DFT results

tetragonal B<sub>3</sub>N<sub>2</sub>P (space group I-4m2, no. 119), (100) in-plane biaxial strain of -1% / GFN1-xTB (tight binding) / volume per atom 8 A^3/atom
γ-CuBr, at a pressure of 2 GPa / DFT-PBEsol / calculated lowest direct band-gap energy E<sub>dir</sub> 0.503 eV; vs measured: CuBr (F-43m) at ambient pressure: band gap 2.94 eV (298 K)
rock salt ScSb (space group Fm-3m, no. 225), at a pressure of 6 GPa / DFT-r2SCAN / volume per atom 24 A^3/atom; vs measured: ScSb (Fm-3m) at ambient pressure: volume 25.14 Å³/atom (diffraction)
hexagonal Ni<sub>3</sub>CuIn<sub>2</sub> (space group P-6m2, no. 187) / DFT-r2SCAN / volume per atom 16 A^3/atom